Simulation summary

| Formula | Space group | Case | Functional | Result | experimental value |
|---|---|---|---|---|---|
| RbBS<sub>3</sub> | #14 | - | PBEsol | volume 23 Å³ per atom | volume = 23.33 Å³/atom (diffraction) |
| MnCo3 | I4/mmm | (100) surface, 6.9 Å film | r2SCAN | net magnetic moment μ 2.2 μ_B/atom | - |